How well do first-principles methods describe NaMnBi (P4/nmm)?

Lattice constant c
- calculated, r2SCAN meta-GGA: 7.635 Å
- calculated, DFT (PBEsol): 7.313 Å
- measured: 7.743 Å (neutron powder diffraction)
- measured: 7.672 Å (powder, 16 K, neutron diffraction)

Lattice constant a
- calculated, DFT (PBEsol): 4.405 Å
- calculated, r2SCAN meta-GGA: 4.536 Å
- measured: 4.571 Å (neutron powder diffraction)
- measured: 4.527 Å (powder, 16 K, neutron diffraction)